Calculations on Ag2GeS3 [Cmc21] with GW (G₀W₀@HSE06) yield a theoretical VBM–CBM gap of 2.0 eV. As measured, it has a band gap of 2.04 eV (powder, UV-vis diffuse reflectance).

With r²SCAN, we obtain for the manganese rhodium sulfide MnRh2S4 [I41/amd, #141] a maximum local spin moment of 4.182 Bohr magnetons.